Calculated properties

Formula, Symmetry, lab value, Theory, Result
Au₅Bi₂Ge, Cm, -, r2SCAN, plasma frequency 4.32 eV; rms Fermi velocity 6.86 ×10⁵ m/s; resistivity times mean free path 19.2 ×10⁻¹⁶ Ω m²; lowest plasma frequency 4.03 eV; highest plasma frequency 4.85 eV; resistivity times mean free path along best axis 15.5 ×10⁻¹⁶ Ω m²
AuRhTa₂, P4/mmm, -, r2SCAN, interband ε2 (0.5 eV) 75; interband ε2 (0.75 eV) 46; interband ε2 (1 eV) 34; interband ε2 (1.25 eV) 31; interband ε2 (1.5 eV) 25; interband ε2 (2 eV) 24
AgSeTe₂, I4/mmm, -, r²SCAN+rVV10, formation energy -0.04 eV/atom
Au₂Ba, I4₁/amd, -, r2SCAN, colour CIELAB (L*) 77; colour CIELAB (a*) -5; colour CIELAB (b*) 4; colour CIELAB (C*) 6
perovskite F₃KZn, -, "refractive index = 1.53 (at 589 nm), electronic permittivity = 2.17 (single crystal, infrared reflectivity at room temperature)", r²SCAN shifted to the HSE06 gap, refractive index at long wavelengths 1.48; electronic permittivity 2.19; refractive index at 589 nm 1.49; Abbe number 92; onset of direct absorption at 1 per μm 8.07 eV; computed onset above band gap 1.71 eV
Ni₃O₁₂Pd₄Sr, Im3̄, -, r²SCAN+U, colour CIELAB (L*) 67; colour CIELAB (a*) 5; colour CIELAB (b*) -5; colour CIELAB (C*) 7
Ni₂PdTi₃, P4/mmm, -, r2SCAN, wavelength (dip in reflectance) 550 nm; reflectance (dip in reflectance) 42 %
Al₃Cu₂PtZr₃, P6̄2m, -, r2SCAN, interband ε2 (3 eV) 12; interband ε2 (5 eV) 10
C5H11NO2S, C2/c, -, r2SCAN, r2SCAN gap without the coupling 4.07 eV
As₂PbZn₂, P3̄m1, -, r2SCAN, formation energy -0.20 eV/atom
La₂Pd₆Si, R3̄m, -, r2SCAN, "electrons per atom (filled shells, La 5d) 2.0; band centre from the Fermi level (filled shells, La 5d) -3.24 eV; electrons per atom (filled shells, La 4f) 0.2; band centre from the Fermi level (filled shells, La 4f) -2.85 eV; electrons per atom (filled shells, Pd 4d) 9.3; band centre from the Fermi level (filled shells, Pd 4d) -3.45 eV"
BaLaMgO₆Ru, I4̄, -, r2SCAN, quadrupole coupling size (La) 58.5 MHz; highest NQR line (La) 12.5 MHz; field gradient Vzz (Mg) 0.158 ×10²¹ V/m²; field gradient's asymmetry (Mg) 0.02; quadrupole coupling size (Mg) 0.761 MHz; highest NQR line (Mg) 0.228 MHz
CeSb₂, Cmce, -, r²SCAN+rVV10, "sizes of spin moments (with spin-orbit coupling, Ce) 0.82 μB; net spin moment (with spin-orbit coupling) 0.76 μB per formula unit"
Mo(S2O5)(SO4), Cc, -, r²SCAN+U, distance to the next valence band of its spin 0.10 eV
ClMn₂O₄P, Pna2₁, -, r²SCAN+U, bulk over shear modulus 2.72; longitudinal sound speed 5.74 km/s; transverse sound speed 2.85 km/s; mean sound speed 3.20 km/s; Debye temperature 394 K; minimum lattice thermal conductivity 1.1 W/(m K)
CuK₂O₆Pt₂, C2/m, -, r2SCAN, electron density of states mass 20 m_e; effective density of conduction states at 300 K 2.2e+21 per cm³; distance to the next conduction band of its spin 0.55 eV; hole mass 45 m_e; hole density of states mass 21 m_e; effective density of valence states at 300 K 2.5e+21 per cm³
Cl₆CuPb₂, P2₁/c, -, r²SCAN+rVV10, "sizes of spin moments (with spin-orbit coupling, Cu) 0.58 μB; net spin moment (with spin-orbit coupling) 1.00 μB per formula unit"
Ba₃O₂S, P3̄m1, -, r2SCAN, mean electron effective mass 0.50 m_e
O₄PaSr₂, Pbam, -, r2SCAN, distance to the next valence band of its spin 0.00 eV
Co₂Cs₂Mo₃O₁₂, P2₁2₁2₁, -, r²SCAN+U, mean Bader charge (Cs) 0.89 e; mean Bader charge (Co) 1.53 e; mean Bader charge (Mo) 2.73 e; mean Bader charge (O) -1.09 e
Nb4Rh5As5, I-4, -, r2SCAN, elastic constant (C16) -13.4 GPa
C₂CaCsO₆, C2/c, -, r2SCAN, resistivity times mean free path along worst axis 233 ×10⁻¹⁶ Ω m²; spin polarisation of current -100 %
ZnMnF5, P21/c, -, r²SCAN+U shifted to the HSE06 gap, onset of direct absorption at 1 per μm 3.95 eV; computed onset above band gap 0.06 eV; onset of direct absorption at 10 per μm 5.42 eV; direct absorption at 589 nm 0.00 per μm; efficiency of an ideal solar cell 0.5 μm thick by direct absorption 0.0 %
CaCrIrO₆, P3̄1c, -, r2SCAN, field gradient Vzz (Ca) -1.10 ×10²¹ V/m²; field gradient's asymmetry (Ca) 0.42; quadrupole coupling size (Ca) 1.08 MHz; highest NQR line (Ca) 0.227 MHz; field gradient Vzz (Cr) 0.71 ×10²¹ V/m²; field gradient's asymmetry (Cr) 0.60
Cl₄I₂NpTl₂, C2/m, -, r²SCAN+rVV10, net magnetic moment 0.33 μB/atom
CaZnIn3, I4mm, -, r2SCAN, field gradient Vzz (Ca) 0.96 ×10²¹ V/m²; field gradient's asymmetry (Ca) 0.00; quadrupole coupling size (Ca) 0.943 MHz; highest NQR line (Ca) 0.202 MHz; field gradient Vzz (Zn) -2.33 ×10²¹ V/m²; field gradient's asymmetry (Zn) 0.00
GaPtV, P2₁/m, -, r2SCAN, formation energy -0.57 eV/atom
ZnFeF₅·2H₂O, Imma, -, r²SCAN+U, distance to the next valence band of its spin 0.06 eV
Al₂Cu₉Zn, P4/mmm, -, r2SCAN, field gradient Vzz (Al) -0.09 ×10²¹ V/m²; field gradient's asymmetry (Al) 0.00; quadrupole coupling size (Al) 0.311 MHz; highest NQR line (Al) 0.093 MHz
K2NiF4-type F₄MgRb₂, -, -, r2SCAN, bulk modulus 47 GPa
Ga₃GePt₁₂, P4/mmm, -, r2SCAN, states at the Fermi level per eV per atom of its element (Pt 5d) 0.70; states at the Fermi level per eV per atom of its element (Ga 4s) 0.011; states at the Fermi level per eV per atom of its element (Ga 4p) 0.013; states at the Fermi level per eV per atom of its element (Ge 4s) 0.001; states at the Fermi level per eV per atom of its element (Ge 4p) 0.016
Mn₃Rb₂S₄, Ibam, -, HSE06, computed least direct gap 3.56 eV